Simulation summary

crystal	symmetry	case	functional	remark	result	lab value
Hg2Cd2MgTe5	Cm	substitutional zinc impurity at the mercury site (ZnHg) (site 1 of 2), 1/6 substitution	PBE0	-	calculated max. energy gap near EF 1.844 eV; calculated E_gap (HOMO-LUMO) 1.844 eV	-
HgCu2SiSe4	Pmn21	-	HSE12	-	calculated max. energy gap near EF 1.452 eV; calculated E_gap (HOMO-LUMO) 1.452 eV	-
scheelite-type MoSrO4	I41/a	substitutional ruthenium impurity at the strontium site (RuSr), 1/4 substitution	HSE06 hybrid DFT	doubtful	calculated max. energy gap near EF 2.551 eV	-
GeSi2N4	P21/m	-	GW (G0W0@r²SCAN)	-	calculated max. energy gap near EF 5.775 eV; calculated E_gap (HOMO-LUMO) 5.775 eV	-
Rb3KCu2P2	Pm	Ba substituting for K, 1 in 6	r²SCAN+D3(BJ)-ATM	-	calculated max. energy gap near EF 1.181 eV; calculated E_gap (HOMO-LUMO) 0.000 eV	-
HPbSeBr	C2/m	I substituting for Br, 1 in 6	r2SCAN meta-GGA	-	calculated max. energy gap near EF 2.036 eV; calculated E_gap (HOMO-LUMO) 2.036 eV	-
Mo3WS4Se4	P-6m2	neutral vacancy on the selenium sublattice (VSe) (next to 3 Mo), 36-atom host supercell	rev-vdW-DF2	doubtful	calculated max. energy gap near EF 0.224 eV	-
VGaO4	Cmcm	substitutional tin impurity at the gallium site (Sn_Ga), 1/6 substitution	HSE06 hybrid DFT	-	calculated max. energy gap near EF 3.499 eV; calculated E_gap (HOMO-LUMO) 0.577 eV; net magnetic moment of the simulation cell (spin only) 1 μ_B; largest on-site spin moment 0.387 μ_B	-
Zn2STe	Cm	neutral vacancy on the zinc sublattice (VZn) (site 5 of 6), 36-atom host supercell	HSE06 hybrid DFT	-	calculated max. energy gap near EF 1.195 eV; calculated E_gap (HOMO-LUMO) 0.000 eV	undoped ZnS0.5Te0.5 (alloy): band gap = 2.36 eV
Zn3Se2Te	P3m1	-	HSE06 hybrid DFT	-	calculated max. energy gap near EF 1.536 eV; calculated E_gap (HOMO-LUMO) 1.536 eV	-
Cs2GeP2	Ibam	-	HSE06 hybrid DFT	-	calculated max. energy gap near EF 1.928 eV; calculated E_gap (HOMO-LUMO) 1.928 eV	-
rhombohedral Bi2Se3	-	substitutional nickel impurity at the bismuth site (NiBi), 1/14 substitution	HSE06 hybrid DFT	doubtful: the moment doesn't fit the electron count, so bands are partly filled on this k-mesh	calculated max. energy gap near EF 0.960 eV; calculated E_gap (HOMO-LUMO) 0.000 eV; net magnetic moment of the simulation cell (spin only) 1.5 μ_B; largest on-site spin moment 1.542 μ_B	undoped Bi2Se3 (trigonal layered, R-3m): band gap = 0.2 eV (optical measurement)